Computed values

Formula, Symmetry, Functional, Remark, Result, expt.
ScNbSe2I5, F222, r²SCAN+D4, -, formation energy -1.0 eV/atom, -
CaSnN2, R-3m, HSE, -, computed band gap 2.8 eV, band gap = 2.3 eV (UV-vis diffuse reflectance)
RbBiO2, C2/c, HSE, -, computed least direct gap 3.05 eV, -
CsYb2I5, I4/mcm, r²SCAN+rVV10, -, volume 38 Å³/atom, -
half-Heusler HfPtPb, #216, r²SCAN, -, bulk modulus 139 GPa, -
rubidium molybdenum rhenium arsenide (RbMoRe2As3), #71, r²SCAN+rVV10, -, formation energy -0.2 eV/atom, -
MoAu2 intermetallic, #71, r²SCAN, -, density 15.93 g/cm³; energy above competing phases 323 meV/atom; cohesive energy 3.84 eV/atom; states at Fermi level 0.69 per eV per atom, -
sodium nickel cobalt oxide (Na3Ni11Co3O28), #1, "r²SCAN+rVV10, under hydrostatic pressure", -, bulk modulus under hydrostatic pressure 59 GPa, -
AlCr2VO6, R3, r²SCAN+rVV10, -, volume 9 Å³/atom, -
RuPtAl2 intermetallic, #225, r²SCAN, -, formation energy -1.0 eV/atom, -
potassium silver palladium bromide (K2AgPdBr6), #14, r²SCAN+rVV10, the magnetic order is undecided, largest atomic moment 0.38 μB; magnetisation 0.03 T; size of the spin polarisation at Fermi level 28 %; lead of parallel spins over the best other order 3 meV per magnetic atom, -
Zr5CdPb3 intermetallic, #193, r²SCAN, -, formation energy -0.4 eV/atom, -
CaRhBi, Pnma, r²SCAN, -, volume 23 Å³/atom, -
LiSr2Be2AlO6, #164, HSE, -, computed least direct gap 5.19 eV, -
Ca2CoRuO6, C2/m, r²SCAN+U+rVV10, -, largest atomic moment 1.50 μB; magnetisation 0.00 T; lead of parallel spins over the best other order -16 meV per magnetic atom, -
LiCoGeO4, #74, r²SCAN+U, -, formation energy -1.8 eV/atom, -
BeCoO3, R3m, r²SCAN, -, volume 9 Å³/atom, -
rubidium yttrium hydride (RbY2H6), #139, GGA-PBE, -, density 3.43 g/cm³; energy above competing phases 105 meV/atom; cohesive energy 2.97 eV/atom; states at Fermi level 0.25 per eV per atom, -
manganese cobalt rhodium silicide (MnCoRhSi), #216, GGA-PBE, -, density 8.21 g/cm³; energy above competing phases 39 meV/atom; cohesive energy 5.26 eV/atom; states at Fermi level 0.26 per eV per atom, -
strontium rhenium phosphide (SrRe2P2), #139, GGA-PBE, -, density 9.01 g/cm³; cohesive energy 5.34 eV/atom; states at Fermi level 0.74 per eV per atom, -
rubidium samarium cadmium telluride (RbSmCdTe3), #63, GGA-PBE, -, volume 38 Å³/atom, -
praseodymium cobalt aluminum oxide (Pr2CoAlO6), #148, "r²SCAN, under hydrostatic pressure", -, bulk modulus under hydrostatic pressure 208 GPa, -
PbGeO3, Pm-3m, HSE, -, net magnetic moment 0.0 μB/atom, -
CaAg3Al2, P6/mmm, r²SCAN, -, computed band gap 0.0 eV, -
chromium ruthenium bromide (CrRuBr6), #146, r²SCANh, -, band gap by r2SCANh 1.48 eV; excess of the least direct gap over the band gap by r2SCANh 0.00 eV, -
Li2MnTeO6, #148, GGA-PBEsol, -, net magnetic moment 0.0 μB/atom, -
Cs3BiBr6, I4/m, DD-RSH-CAM with spin-orbit coupling, -, computed band gap 4.8 eV, -
Pt3Bi2S2, I213, r²SCAN, -, net magnetic moment 0.0 μB/atom, -
Li3Sb, Fm-3m, GGA-PBE, -, volume 18 Å³/atom, volume = 17.64 Å³/atom (diffraction)
cobalt chromium oxide (Co3Cr5O12), #146, GGA-PBE, -, volume 9 Å³/atom, -
Sc6FePb2 intermetallic, #189, GGA-PBEsol, -, formation energy -0.4 eV/atom, -
barium copper oxide (Ba2Cu3O5), #189, r²SCAN, -, density 5.48 g/cm³; energy above competing phases 61 meV/atom; cohesive energy 4.57 eV/atom, -